First-principles data

Mg2ScTi3C2Sn2 (space group Fmmm)
functional: DFT-PBEsol
volume: 16 A^3/atom

InGaPSb (space group P3m1, trigonal), -3% (0001) biaxial strain
functional: DFT-PBEsol
N(E) within ~0.2 eV of E_F: 0.231 states/eV per atom
mean magnitude of the group velocity on the Fermi surface: 4.142 10⁵ m/s
strain energy E_s: 15.16 meV/atom
mean in-plane normal stress in the tension-positive convention: -2.925 GPa

CdAlSiN3 (space group P2_1, monoclinic), -3% (100) biaxial strain
functional: DFT (r2SCAN)
lowest ω_opt(Γ) (< 0 if imaginary): 118.8 cm-1

Al5AsSb4 (space group R3m, rhombohedral), under 2 GPa
functional: DFT (r2SCAN)
calculated direct band gap: 0.880 eV

Al3AsSb2 (space group P3m1, trigonal), under 0.5 GPa
functional: hybrid DFT (HSE06)
calculated direct band gap: 1.127 eV

hydrogen bromide phase III (space group Cmc2_1, orthorhombic), under 1.5 GPa
functional: evGW0@r2SCAN
calculated E_g: 8.0 eV

RbKSr2Sb2 (space group P4mm, tetragonal)
functional: DFT (r2SCAN)
average high-frequency dielectric constant: 5.403
isotropically averaged refractive index n(λ → ∞): 2.324

Sc4Sb3As (space group Pm-3m, cubic)
functional: PET-OMAD-S (machine-learned potential)
arithmetic mean of the Voigt and Reuss shear moduli: 38.69 GPa
E_Hill: 98.81 GPa
highest Γ-point phonon frequency of the simulation cell: 238.3 cm-1
mixing energy relative to ScSb and ScAs in the Fm-3m structure: 43.05 meV/atom
ν_H: 0.277
longitudinal sound speed in the polycrystalline material: 4.772 km s⁻¹

Sr2CoO3 (space group Immm, orthorhombic)
functional: DFT (r2SCAN)
N(E) within ~0.2 eV of E_F: 0.192 states/eV per atom
electron spin polarization in an energy window around E_F: -45.25 %
maximum local spin moment: 1.402 μB

TiCr2 (space group Fd-3m), +1% uniaxial strain along [111]
functional: hybrid DFT (HSE06)
calculated E_g: 0.0 eV

calcium silicon nitride (CaSiN2) (space group I-42d, tetragonal)
functional: DFT-PBEsol
bulk elastic modulus: 143 GPa

scandium oxysulfide (Sc2O2S) (space group P-3m1, trigonal)
functional: DFT-PBEsol
c13: 97.27 GPa
c33: 246.3 GPa
c44: 95.56 GPa
ν_H: 0.275
longitudinal sound speed in the polycrystalline material: 8.093 km s⁻¹
polycrystalline shear wave velocity: 4.506 km s⁻¹

In2Ga5P6Sb (space group R3m, rhombohedral)
functional: PET-OMAD-S (machine-learned potential)
c44: 22.28 GPa
ν_H: 0.304
theoretical Vickers hardness (H_v, empirical model): 4.656 GPa
longitudinal sound speed in the polycrystalline material: 4.866 km s⁻¹
polycrystalline shear wave velocity: 2.581 km s⁻¹
θ_D from the mean sound velocity: 303.3 K

CsICl2 (space group P63/mmc)
functional: DFT-PBEsol
remark: without LO-TO splitting
highest Γ-point phonon frequency: 282 cm-1

4H-SnS2 (space group P63mc)
functional: vdW-DF-C09
volume: 22 A^3/atom

Ba2CoAuN (space group P4/mmm, tetragonal), under 1.5 GPa
functional: PET-OMat-S (machine-learned potential)
remark: without LO-TO splitting
highest Γ-point phonon frequency: 745 cm-1

vanadium diphosphide (VP2) (space group C2/m, monoclinic), -0.8% strain applied along the [001] axis
functional: PET-MAD-S 1.6 (machine-learned potential)
strain energy E_s: 0.776 meV/atom
tension-positive uniaxial stress: -2.307 GPa

Ag2MnPbSe4 (space group I-42m, tetragonal)
functional: WC
remark: doubtful: it relaxed to a cell whose proportions differ from the given one's by over 8%
N(E) within ~0.2 eV of E_F: 0.438 states/eV per atom
electron spin polarization in an energy window around E_F: 63.72 %
maximum local spin moment: 3.614 μB

Zn3MoN4 (space group Pmn2_1, orthorhombic)
functional: DFT-PBEsol
calculated direct band gap: 2.396 eV

Sr2ScTaO6 (space group P4/mmm, tetragonal)
functional: DFT (r2SCAN)
calculated direct band gap: 3.442 eV

Ba2Cu3S5 (space group Cmmm, orthorhombic)
functional: DFT-PBEsol
mass per unit volume: 4.512 g cm⁻³
mean nearest-neighbor separation: 2.412 angstrom
a-axis lattice constant: 4.582 angstrom
b-axis length: 23.40 angstrom
unit cell dimension c: 4.294 angstrom
mean first-shell distance at the S site: 2.285 angstrom

FrLaS2 (space group P6_3/mmc, hexagonal)
functional: PET-MAD-S 1.6+D3(BJ) (machine-learned potential)
c44: 15.89 GPa
ν_H: 0.277
longitudinal sound speed in the polycrystalline material: 3.506 km s⁻¹
polycrystalline shear wave velocity: 1.948 km s⁻¹
θ_D from the mean sound velocity: 201.6 K

3R-tungsten disulfide, +1% strain applied along the [11-20] axis
functional: r2SCAN+D3(BJ)
volume: 18 A^3/atom
expt.: unstrained WS2 (R3m): volume 17.74 Å³/atom (diffraction)

CrRu2In (space group R-3m, rhombohedral)
functional: DFT (LDA)
remark: not the ground state
N(E) within ~0.4 eV of E_F: 0.959 states/eV per atom
maximum local spin moment: 1.395 μB